According to HSE06 hybrid DFT, copper(III) oxide (Fdd2) has a calculated lowest direct bandgap of 1.446 eV.
At the mBJ level, K₂TlPO₄ (I4̄2m) shows a calculated lowest direct bandgap of 5.191 eV.
At the DFT (PBEsol) level, In3Al2P2As3 (R3m) shows a calculated lowest direct bandgap of 0.423 eV.
According to HSE06 hybrid DFT, ordered Mg₀.₅Zn₀.₂₅Hg₀.₂₅S (P4̄2m) has a calculated lowest direct bandgap of 2.752 eV.
According to HSE06 hybrid DFT, InAl₄N₂P₃ (R3m) has a calculated lowest direct bandgap of 0.590 eV.
At the AM05 level, Sn₂Pb₃Se₂Te₃ (R3m) shows a calculated lowest direct bandgap of 0.298 eV.
According to r2SCAN meta-GGA, magnesium thiogallate (Cmcm) has a calculated lowest direct bandgap of 0.820 eV.
At the HSE06 hybrid DFT level, RbLiZnSe₂ (I4̄m2) shows a calculated lowest direct bandgap of 2.938 eV.
At the HISS level, carbon diselenide (Cmce) shows a calculated lowest direct bandgap of 3.503 eV.
At the mBEEF level, Ge₂O₃ (R3̄) shows a calculated lowest direct bandgap of 3.951 eV.
At the AM05 level, ordered In₀.₅Al₀.₅As₀.₅Sb₀.₅ (Pmm2) (at 0.5 GPa) shows a calculated lowest direct bandgap of 0.234 eV.
At the r²SCAN+D3(BJ) level, orthorhombic zinc silicon nitride (+1% equibiaxial strain in (001)) shows a calculated lowest direct bandgap of 4.168 eV.
According to rSCAN, AlN (R3m) (+0.8% uniaxial strain along [0001]) has a calculated lowest direct bandgap of 4.927 eV. Measurements on AlN (F-43m) find a smallest direct gap of 5.93 eV (film, spectroscopic ellipsometry).
At the PBE0 level, MgCuP (P4/nmm) shows a calculated lowest direct bandgap of 1.952 eV.
According to HSE06 hybrid DFT, CdIn2SiN4 (I-42m) has a calculated lowest direct bandgap of 2.045 eV and a hole effective mass (harmonic mean over directions) of 0.923 m_e.
At the HISS level, CoAsO4 (C2/m) shows a calculated lowest direct bandgap of 5.558 eV.
According to HSE06 hybrid DFT, cadmium metasilicate (Ibam) (at the lattice parameters of ZnSiO₃) has a calculated lowest direct bandgap of 4.149 eV. Experiment gives unstrained CdSiO3 (P21/c) a band gap of 5.1 eV (powder, 10 K, synchrotron UV-VUV luminescence excitation edge).
According to TASK, polar orthorhombic zirconia (+1% biaxial (010) strain at constant perpendicular cell length) has a calculated lowest direct bandgap of 5.144 eV. As measured, unstrained ZrO2 (monoclinic, P21/c) has a smallest direct gap of 5.3 eV (electron energy loss spectroscopy).
At the DSH level, K₂AcSbSe₄ (P2/m) (at the lattice parameters of K₂AcSbTe₄) shows a calculated lowest direct bandgap of 2.188 eV.
At the PBEsol+U level, CdHgZn2S4 (R3m) shows a calculated lowest direct bandgap of 0.831 eV.
At the HSE06 hybrid DFT level, Be3ZnS2Se2 (R3m) (-4.5% biaxial strain in the (0001) plane, other dimensions held) shows a calculated lowest direct bandgap of 3.421 eV.
At the vdW-DF-C09 level, bismuth trifluoride (Cmcm) shows a calculated lowest direct bandgap of 4.693 eV.
According to HSE06 hybrid DFT, Mg2ZnCdPt2O8 (Imm2) (-1% uniaxial strain along [010]) has a calculated lowest direct bandgap of 2.694 eV.
At the HSE06 hybrid DFT level, zinc sulfate (I4̄) shows a calculated lowest direct bandgap of 7.178 eV.
According to optB88-vdW, In4AlGaN6 (Pm) (-1% uniaxial strain along [100]) has a calculated lowest direct bandgap of 0.289 eV.
At the HSE12 level, In2Ga2AlP5 (R3m) shows a calculated lowest direct bandgap of 2.044 eV.
According to WC, RbK2TlBr4 (P2/m) has a calculated lowest direct bandgap of 3.662 eV.
According to r2SCAN meta-GGA, LiAgTe (F4̄3m) has a calculated lowest direct bandgap of 1.231 eV.
According to HSE06 hybrid DFT, ordered Cd₀.₂₅Hg₀.₅Zn₀.₂₅Te (P4̄m2) (+2% biaxial (110) strain at constant perpendicular cell length) has a calculated lowest direct bandgap of 0.577 eV, a strain energy per atom of 7.276 meV per atom and an average in-plane stress (σxx + σyy)/2 (tensile > 0) of 1.656 GPa.
At the DFT-LDA level, SnSi₂ (I4̄m2) shows a calculated lowest direct bandgap of 0.239 eV.
According to MS2, ordered Cs₀.₅K₀.₅Br₀.₅I₀.₅ (R3m) (+1% uniaxial strain parallel to [0001]) has a calculated lowest direct bandgap of 4.458 eV.
According to AK13, MgGa₂HfO₆ (R3) (uniaxial strain ∥ [112̄0]: +2.4%, transverse dimensions constant) has a calculated lowest direct bandgap of 4.609 eV.